- CrMoO<sub>4</sub> in R3m, 1 + 1 superlattice: LAK (remark: doubtful: it includes the strain energy of another functional's geometry) formation energy -1.78 eV/atom
- CoMoNiW in P4/mmm, 2 + 2 superlattice: LDA net magnetic moment 0.00 μB/atom
- Ca<sub>2</sub>InIr<sub>2</sub> in Immm: r²SCAN density of states within about 0.4 eV of the Fermi level 0.464 states/eV per atom
- ScN in P42/mnm: GAM hole mass (harmonic mean over directions) 2.060 m_e, median energy of the optical transitions 5.442 eV
- AsAu<sub>2</sub>K in I-42d: r²SCAN formation energy -0.34 eV/atom
- MnVFeSi in I-4m2, 3 + 3 superlattice: PBEsol (remark: doubtful) density 6.918 g/cm³, mean distance to the nearest neighbour 2.449 Å, lattice constant a 4.033 Å, lattice constant c 16.80 Å, mean distance from Mn to its 8 nearest neighbours 2.459 Å, mean distance from Fe to its 8 nearest neighbours 2.451 Å
- CGdRh<sub>3</sub> in Pm-3m: PBEsol+DMFT (remark: 4f levels left out) calculated band gap 0.00 eV; vs measured: band gap 0 eV (metallic, no gap)
- PdPtSi in P4/nmm: HSE06 density of states within about 0.4 eV of the Fermi level 0.157 states/eV per atom